Crystal	Symmetry	System	experiment	Functional	Remark	Result
Ag2CuSn	Pm, No. 6	-	-	MACE-MPA-0 (machine-learned potential)	-	wavenumber of the lowest-lying optical phonon at the Brillouin zone centre (negative if imaginary) 42.16 cm-1
GeSnSe4	-	sheet	-	PBE	-	electron affinity χ 5.21 eV
InGaAlAs3	Cm	-	-	PBEsol	-	electron effective mass 0.04 m_e
HfW	Pm-3m, No. 221	biaxial ε∥ = +0.8%, (110) plane	-	PBEsol	-	calculated E_gap 0.00 eV
SrMn2As2	P-3m1, No. 164	-	-	WC	not the ground state	net magnetic moment μ 0.94 μ_B/atom
AgCrSnS4	P2/m, No. 10	-	-	PBEsol	-	largest local magnetic moment (spin contribution) 2.772 μB
CuMnF5	P21/c	-	-	r2SCAN	-	net magnetic moment μ 0.00 μ_B/atom
ordered AgCd0.5Hg0.5AsS3	P1, No. 1	-	-	PBEsol	-	atomic volume 21.5 Å3/atom
CoPt	Pm-3m, No. 221	-	CoPt (CuAuI type, P4/mmm): ordered moment 1.6 μB (for Co, ordered)	LAK	-	density of states within about 0.2 eV of the Fermi energy 0.741 states/eV per atom; spin polarisation near the Fermi level -69.33 %; largest local magnetic moment (spin contribution) 2.314 μB
B2 TiRh	Pm-3m, No. 221	-	-	optB88-vdW	-	density of states within about 0.2 eV of the Fermi energy 1.563 states/eV per atom
AlGa2P3	P3m1	-	-	PBEsol	-	atomic volume 20.2 Å3/atom
sphalerite zinc telluride	-	biaxial ε∥ = -0.5%, (001) plane	unstrained ZnTe (F-43m): band gap 2.26 eV (298 K)	PBEsol	-	calculated direct gap Eg,dir 1.285 eV
WMoN2	P-3m1	-	-	SevenNet-0 (machine-learned potential)	-	Hill-averaged shear modulus GH 128.5 GPa; Hill-averaged Young's modulus 347.9 GPa; elastic constant C11 569.3 GPa; elastic constant C12 363.9 GPa; elastic constant C13 216.9 GPa; elastic constant C33 838.4 GPa
MgZn2O3	P3m1, No. 156	+1.5% (0001) biaxial strain, out-of-plane dimension fixed	MgZn2O3 (alloy, P63mc): band gap 3.99 eV (film, optical transmission)	HSE06@PBE	-	calculated direct gap Eg,dir 2.936 eV
CoNiCuSn	P2_1/m, No. 11	+1.5% strain applied along the [001] axis	-	PBE	-	net magnetic moment μ 0.32 μ_B/atom
Ba3HfSn2O9	P4/mmm	-	-	SevenNet-l3i5 (machine-learned potential)	-	Hill-averaged shear modulus GH 93.15 GPa; Hill-averaged Young's modulus 230.3 GPa; elastic constant C11 275.6 GPa; elastic constant C12 78.45 GPa; elastic constant C13 81.10 GPa; elastic constant C33 277.8 GPa
ordered Ba0.5Sr0.5Hf0.5Zr0.5O3	Pmmm, No. 47	-	-	PET-OMat-S+D3(BJ) (machine-learned potential)	-	atomic volume 14.4 Å3/atom
TaWCo6	P4/mmm, No. 123	-	-	EAM (force field)	-	elastic constant C44 123.4 GPa; Poisson's ratio from the Hill-averaged bulk and shear moduli 0.384; longitudinal acoustic velocity (polycrystalline average) 4.843 km s⁻¹; transverse acoustic velocity vT in polycrystalline form 2.102 km s⁻¹; ΘD (elastic) 306.2 K
HT-clinoenstatite magnesium metasilicate	-	-	MgSiO3 (Pbca): volume 10.43 Å³/atom (diffraction)	r2SCAN	-	atomic volume 10.7 Å3/atom
Au2In	Amm2, No. 38	+3% (001) biaxial strain, out-of-plane dimension fixed	-	PBE	-	calculated E_gap 0.00 eV
SiO2	C2221	-	SiO2 (α-quartz, P3121): band gap 8.9 eV	LAK	-	calculated E_gap 6.04 eV
ordered Ga0.5Al0.5N	P3m1, No. 156	biaxial ε∥ = -1.6%, (11-20) plane	-	PBE0@PBE	-	calculated direct gap Eg,dir 4.698 eV
Nb2CN	Imma	-	-	PET-OMat-S (machine-learned potential)	-	formation energy per atom -0.76 eV atom⁻¹
cubic perovskite KMgF3	Pm-3m	-0.5% biaxial strain in the (110) plane	unstrained KMgF3 (cubic perovskite, Pm-3m): highest zone-centre phonon 498 cm⁻¹ (highest of three infrared-active f1u modes, infrared absorption)	RPBE	without LO-TO splitting	top zone-centre optical mode 392 cm-1
PbSb2O6	R-3m	-	-	PBEsol	-	electron effective mass 2.52 m_e
ordered Ge0.25Si0.75O2	C2/m, No. 12	at 2 GPa	-	PBE+D3(BJ)	-	electron effective mass 0.45 m_e
NaLaRu2O6	P4/mmm, No. 123	-	-	optB88-vdW	-	net magnetic moment μ 0.08 μ_B/atom
Ag2GeO2	C2/c, No. 15	+2% strain applied along the [001] axis	-	PBEsol	-	maximum first-shell bond length around oxygen 2.234 Å; average strain perpendicular to the loading direction -0.340 %
ordered Ta0.5Nb0.5C	P-6, No. 174	-	-	PBE	-	atomic volume 12.3 Å3/atom
CaFe4O7	C2/c, No. 15	-	-	PBE+U	-	formation energy per atom -1.97 eV atom⁻¹
BeIBr	Ima2, No. 46	-3.6% (001) biaxial strain, out-of-plane dimension fixed	-	optB86b-vdW	-	calculated E_gap 4.25 eV
Hf3Zr2N5	R-3m	-0.5% biaxial strain in the (0001) plane	-	PBE	-	atomic volume 11.8 Å3/atom